First-principles data

- trigonal Cu$_{5}$Pt$_{4}$Co$_{3}$ (P3m1, no. 156), +1.5% axial strain in the [11$\bar{2}$0] direction: AM05 net magnetic moment 0.46 μB/atom
- tetragonal NiPd$_{2}$Mn$_{2}$Co$_{3}$ (P$\bar{4}$m2, no. 115): WC net magnetic moment 1.46 μB/atom
- hexagonal AlFeU (P$\bar{6}$2m, no. 189): DFT (PBEsol) net magnetic moment 0.20 μB/atom
- rhombohedral Mn$_{2}$S$_{3}$ (R$\bar{3}$c, no. 167), (0001) biaxial strain, ε = -1.5%: optB86b-vdW net magnetic moment 0.00 μB/atom
- tetragonal Ag$_{6}$Rh (I4/mmm, no. 139): HSE06 hybrid DFT net magnetic moment 0.12 μB/atom
- cubic Fe$_{4}$TiMg (F$\bar{4}$3m, no. 216), +1% axial strain in the [111] direction: DFT-LDA net magnetic moment 0.79 μB/atom
- tetragonal AgPd$_{2}$Fe (P4/mmm, no. 123): WC net magnetic moment 0.88 μB/atom
- monoclinic Mn$_{10}$Pd$_{4}$CoFe (C2/m, no. 12): DFT (PBEsol) (remark: doubtful) net magnetic moment 0.69 μB/atom
- orthorhombic Ni$_{3}$Pd$_{3}$Fe$_{2}$ (Pmmm, no. 47), (001) biaxial strain, ε = -2%: DFT (PBEsol) net magnetic moment 1.14 μB/atom
- Mn3Pt (P-4m2): r2SCAN meta-GGA net magnetic moment 0.00 μB/atom
- monoclinic Zr$_{2}$V$_{2}$S$_{5}$Se$_{3}$ (Pm, no. 6): HSE06+D3(BJ) net magnetic moment 0.19 μB/atom
- trigonal In$_{2}$CuCo$_{3}$ (P3m1, no. 156), P = 4.5 GPa: BLYP net magnetic moment 0.71 μB/atom
- tetragonal Ni$_{2}$Pt$_{3}$Co$_{2}$ (I4mm, no. 107), +1.2% axial strain in the [110] direction: r2SCAN meta-GGA net magnetic moment 0.93 μB/atom
- CoAg8 (I4/mmm): vdW-DF-cx net magnetic moment 0.19 μB/atom
- monoclinic Pd$_{5}$Pt$_{2}$Fe$_{2}$ (C2/m, no. 12), FM: OFR2 net magnetic moment 0.93 μB/atom
- monoclinic AgCo (P2$_{1}$/m, no. 11): HISS (remark: doubtful: it relaxed to a cell whose proportions differ from the given one's by over 8%) net magnetic moment 0.99 μB/atom
- tetragonal InPd$_{6}$Mn (P4/mmm, no. 123): MS-B86bl net magnetic moment 0.56 μB/atom
- VZr2S3Se3 (R3): rev-vdW-DF2 net magnetic moment 0.12 μB/atom
- MnCu2Sn (I4/mmm): DFT-LDA (remark: not the ground state) net magnetic moment 0.00 μB/atom; vs expt.: MnCu2Sn (L21, Fm-3m): saturation moment per atom 1.03 μB (spontaneous magnetisation at 4.2 or 5 K)
- FePd5Sb (P4/mmm), -2.25% uniaxial strain along [110], other dimensions held: DFT (PBEsol) net magnetic moment 0.00 μB/atom
- trigonal Zr$_{3}$VSe$_{5}$Te$_{3}$ (P3m1, no. 156), fixed VPt$_{3}$Se$_{5}$Te$_{3}$ cell: r²SCAN+rVV10 net magnetic moment 0.12 μB/atom
- cubic AlPtCoTi (F$\bar{4}$3m, no. 216), +2.4% axial strain in the [001] direction: OFR2 net magnetic moment 0.49 μB/atom
- LaNiO2 (P4/mmm), +0.8% uniaxial strain along [001]: DFT (PBEsol) net magnetic moment 0.04 μB/atom
- hexagonal SnPdGd (P$\bar{6}$2m, no. 189): r2SCAN meta-GGA net magnetic moment 2.41 μB/atom
- cubic AlCo$_{2}$Mn (Fm$\bar{3}$m, no. 225): DFT (PBEsol) net magnetic moment 1.00 μB/atom; vs expt.: saturation moment per atom 0.99 μB (polycrystal, 5 K, SQUID magnetometry)
- monoclinic Ni$_{4}$CoFe$_{3}$ (C2/m, no. 12), fixed Fe$_{3}$CoPd$_{4}$ cell: r2SCAN meta-GGA net magnetic moment 1.75 μB/atom
- AuCu3-type Pb$_{3}$U (Pm$\bar{3}$m, no. 221): PBEsol+SOC net magnetic moment 0.00 μB/atom
- hexagonal SnCuU (P6$_{3}$/mmc, no. 194), (0001) biaxial strain, ε = +2%: r2SCAN meta-GGA net magnetic moment 1.02 μB/atom
- Hf3Co4Ga (P4/mmm): mBEEF net magnetic moment 0.39 μB/atom
- triclinic C$_{20}$H$_{14}$MnO$_{10}$ (P$\bar{1}$, no. 2): LDA+U net magnetic moment 0.11 μB/atom
- Cr2Ga2Se5 (P-3m1): HSE06 hybrid DFT net magnetic moment 0.88 μB/atom
- orthorhombic Ni$_{2}$PdPt$_{2}$Co$_{3}$ (Pmmm, no. 47): DFT-LDA net magnetic moment 1.01 μB/atom